{"formula": "WMoS2Se2", "sg": "P-6m2", "case": "substitutional Nb on the W site (Nb_{W}), 1 in 4", "xc": "PBE+D3(BJ)", "theoretical max. energy gap near EF [eV]": 0.602, "theoretical energy gap between occupied and unoccupied states [eV]": 0.000, "measured": "WMoS2Se2 (alloy, P63/mmc): optical gap = 1.74 eV (nanostructure, UV-Vis absorbance)"}
{"formula": "titanium orthosilicate", "sg": "Cmmm", "case": "substitutional Nb on the Ti site (Nb_{Ti}), 1 in 4", "xc": "DFT-LDA", "theoretical max. energy gap near EF [eV]": 0.988, "theoretical energy gap between occupied and unoccupied states [eV]": 0.000}